Within HSE06+D3(BJ), C₈H₁₈N₂O₄ (C2/m, No. 12) (at 3 GPa) (remark: without LO-TO splitting) is found to have a highest zone-center phonon frequency of 3204 cm-1.
Within r2SCAN, Pb₂SiGe₂ (Cm, No. 8) (+2% uniaxial strain along [100]) (remark: doubtful: the k-mesh, or the interpolation on it, may be too coarse) is found to have a density of states within about 0.2 eV of the Fermi level of 0.150 states/eV per atom.
Within PET-OMat-S (machine-learned potential), B₂Al₃As₄Sb (Imm2, No. 44) is found to have a shear modulus (Hill average) of 45.63 GPa, a Young's modulus (Hill average) of 114.6 GPa, a Poisson's ratio (Hill average) of 0.256, a Vickers hardness (empirical estimate) of 6.890 GPa, a longitudinal speed of sound in a polycrystal of 5.740 km/s and a transverse speed of sound in a polycrystal of 3.288 km/s.
CsNaBi₂Ti₄O₁₂ (Amm2, No. 38) (-1.5% biaxial strain in the (001) plane) was studied in r2SCAN, where its energy relative to the unstrained cell equals 3.716 meV/atom and its mean in-plane stress, positive in tension equals -2.769 GPa.
C9H9NO2 (P-1) was studied in rVV10, where its mean electron effective mass equals 1.43 m_e.
Within LDA, MnSiN2 (P63/mmc) (on the lattice of MnCN2) (remark: doubtful) is found to have a spin polarisation near the Fermi level of -28.47 %.
MgGeP₂ (I-42d, No. 122) was studied in PBEsol, where its volume equals 22 Å³/atom.
Within TM, HfAl2F8 (C2/m) (-1% biaxial strain in the (010) plane) (remark: doubtful) is found to have a mean electron effective mass of 4.23 m_e.
MgMnSn (P4/nmm) (spins alternating (110) planes) was studied in PBEsol, where its volume equals 19 Å³/atom.
TaNbZn₄Tl₂ (P4/mmm, No. 123) was studied in PBEsol, where its density of states within about 0.4 eV of the Fermi level equals 0.312 states/eV per atom.
Within LDA, RbBeAs (P63/mmc) is found to have a hole mass (harmonic mean over directions) of 0.289 m_e.
GaAlNAs (Pmm2, No. 25) was studied in PBEsol, where its reflectance at 589 nm equals 25.30 %, its refractive index at 589 nm equals 2.954, its extinction coefficient at 589 nm equals 0.430, its refractive index at 193 nm equals 1.853 and its extinction coefficient at 193 nm equals 2.477.
Be₂Zn₂STe₃ (Pmm2, No. 25) was studied in HSE06, where its lattice constant a equals 4.013 Å, its lattice constant b equals 4.041 Å, its lattice constant c equals 11.45 Å, its density equals 5.041 g/cm³, its mean distance to the nearest neighbour equals 2.430 Å and its shortest distance from Te to its first shell of neighbours equals 2.443 Å.
Within PBEsol+DMFT, MnN2Se2 (P-3m1) (+1.5% biaxial strain in the (0001) plane) is found to have a largest lasting moment of a d shell in the paramagnet of 3.395 μB and a largest instantaneous moment of a d shell of 3.605 μB.
K₂TlInSb₂ (Cm, No. 8) was studied in TPSSh, where its theoretical band gap equals 0.4 eV.
IrCo3Ni (Imm2) (+2% biaxial strain in the (010) plane) was studied in PBEsol, where its lattice constant a equals 2.604 Å, its lattice constant b equals 3.425 Å, its lattice constant c equals 12.72 Å, its density equals 12.52 g/cm³, its mean distance to the nearest neighbour equals 2.453 Å and its shortest distance from Ni to its first shell of neighbours equals 2.409 Å.
YBi (Pm-3m, No. 221) was studied in PBEsol, where its volume equals 28 Å³/atom.
C₁₁H₂₀N₂S₃ (P1, No. 1) was studied in rVV10 (remark: doubtful), where its hole mass (harmonic mean over directions) equals 5.511 m_e.
ordered Al₀.₅Ga₀.₅N (P2₁/m, No. 11) was studied in v2-sregTM, where its density of states within about 0.2 eV of the Fermi level equals 0.210 states/eV per atom.
SnSi₄Ge₄C (Cm, No. 8) was studied in HSE06, where its theoretical band gap equals 0.0 eV.
Sn2InTe4 (P2/m) was studied in r2SCAN, where its formation energy equals -0.2 eV/atom.
Ag2CuAlSe4 (I-4) was studied in HSE06 (remark: doubtful: it includes the strain energy of another functional's geometry), where its formation energy equals -0.3 eV/atom.
Within r2SCAN, Al8C2S7O (Cm) (-0.75% biaxial strain in the (010) plane) is found to have a theoretical smallest direct gap of 2.622 eV.
Within HSE06, Co₆PtNi (C2/m, No. 12) is found to have a net magnetic moment of 1.6 μB/atom.
ZnO (P3m1, No. 156) (+2.4% uniaxial strain along [11-20]) was studied in r2SCAN, where its volume equals 12 Å³/atom. As measured, unstrained ZnO (P63mc) has a volume of 11.90 Å³/atom (298 K, diffraction).
ZrSi₃C₄ (Amm2, No. 38) was studied in r2SCAN, where its bulk modulus equals 189 GPa.
SrCaRu2O6 (C2/m) was studied in PBEsol, where its formation energy equals -1.9 eV/atom.
Within PBEsol, double perovskite Pb₂FeMoO₆ (on the lattice of Ba2FeMoO6) is found to have a net magnetic moment of 0.4 μB/atom.
Within HSE06, Be₃Zn₃S₄Te₂ (P3m1, No. 156) (-1.5% biaxial strain in the (0001) plane) is found to have a theoretical band gap of 2.3 eV.
Within rVV10, C₆H₈P₂ (P2₁/c, No. 14) (remark: doubtful) is found to have a hole mass (harmonic mean over directions) of 0.502 m_e.
Within rev-vdW-DF2, AsCl₅ (P6₃/mmc, No. 194) (remark: doubtful) is found to have a hole mass (harmonic mean over directions) of 3.475 m_e.
Pt₄AuZn₃ (I4/mmm, No. 139) was studied in SevenNet-l3i5 (machine-learned potential) (remark: without LO-TO splitting), where its highest zone-center phonon frequency equals 217 cm-1.